DFT results

| Crystal | Space group | Case | Functional | Remark | Result | experiment |
|---|---|---|---|---|---|---|
| ordered PbS₀.₂Te₀.₈ | R3̄m | - | r2SCAN+rVV10 | - | calculated minimum direct band gap 0.927 eV | - |
| YBaSe₂F | P4/mmm | -3% (001) biaxial strain, out-of-plane dimension fixed | GW (G₀W₀@r2SCAN) | - | calculated minimum direct band gap 3.252 eV | - |
| magnesium sulfide (MgS₂) | Pa3̄ | +2% (001) biaxial strain, out-of-plane dimension fixed | HSE06 | - | calculated minimum direct band gap 3.794 eV | - |
| scheelite-type ScVO4 | I41/a | - | N12-SX | - | calculated minimum direct band gap 4.001 eV | ScVO4 (I41/amd): optical gap 3.49 eV (77 K, lowest band of the luminescence excitation spectrum) |
| Y2SnMoO8 | I-4 | - | mBJ | - | calculated minimum direct band gap 3.346 eV | - |
| MnSTe | F-43m | on the lattice of ReSTe | HSE06 | - | calculated minimum direct band gap 0.391 eV | - |
| GaYO₂S | P4mm | - | DSH | - | calculated minimum direct band gap 4.067 eV | - |
| zinc lead arsenide (ZnPbAs₂) | I4̄2d | lattice fixed to that of ZnGeAs₂ | HSE06 | - | calculated minimum direct band gap 0.372 eV | - |
| lead tin zinc sulfide (PbSn₂ZnS₄) | Cm | (100)-plane biaxial strain: +3% | HSEsol | - | calculated minimum direct band gap 1.552 eV; strain-induced change in total energy 7.112 meV atom⁻¹; half-trace of the in-plane stress tensor (compression negative) 1.493 GPa | - |
| tetragonal NbYO₄ | I4₁/a | uniaxially strained by +0.75% along [001] | DD-RSH-CAM+SOC | - | calculated minimum direct band gap 6.987 eV | unstrained NbYO4 (monoclinic fergusonite, C2/c): band gap 4.56 eV (powder, 300 K, diffuse reflectance) |
| titanium sulfide (TiS₂) | P4₂/mnm | - | GFN1-xTB (tight binding) | doubtful: it relaxed to a cell whose proportions differ from the given one's by over 8% | calculated minimum direct band gap 0.182 eV | - |
| Na₂GeTeO₆ | R3̄ | lattice fixed to that of Na₂TiTeO₆ | CAM-B3LYP+SOC | - | calculated minimum direct band gap 4.926 eV | - |
| Pb₄O₂SBr₂ | C2/m | - | evGW0@r2SCAN | - | calculated minimum direct band gap 2.727 eV | - |
| barium gold nitride (Ba₂AuN) | R3m | - | HSE06 | - | calculated minimum direct band gap 1.421 eV | - |
| GeSiO4 | Cmmm | -2% biaxial strain in the (001) plane | WC | - | calculated minimum direct band gap 3.450 eV | - |
| MgAgAs-type PtTiGe | - | (001)-plane biaxial strain: +0.8% | LDA | - | calculated minimum direct band gap 1.685 eV | - |
| strontium lead telluride (SrPb₅Te₆) | C2/m | +4.5% (010) biaxial strain, out-of-plane dimension fixed | HSE06 | - | calculated minimum direct band gap 1.627 eV | - |
| CdZn3S4 | Amm2 | - | HSE06 | - | calculated minimum direct band gap 2.830 eV | Cd0.25Zn0.75S (alloy, P63mc): band gap 3.2 eV (film, optical absorption) |
| ordered AlAs₀.₄Sb₀.₆ | Imm2 | - | evGW0@PBEsol | - | calculated minimum direct band gap 1.423 eV | - |
| sodium aluminum iodide (Na₂AlI₃) | Immm | - | HSE06 | - | calculated minimum direct band gap 2.517 eV | - |
| Al₂InNP₂ | Imm2 | at 4 GPa | vdW-DF3-opt2 | - | calculated minimum direct band gap 0.983 eV | - |
| AsF4 | P1 | - | DD-r2SCANH+SOC | - | calculated minimum direct band gap 9.505 eV | - |
| Li2ZnSnSe2Te2 | C2 | - | HSE06 | - | calculated minimum direct band gap 1.722 eV; orientationally averaged effective hole mass (harmonic average) 0.507 m0 | - |
| ordered Mg₀.₄Cd₀.₂Zn₀.₄Se | R3m | - | r²SCAN | - | calculated minimum direct band gap 1.706 eV | - |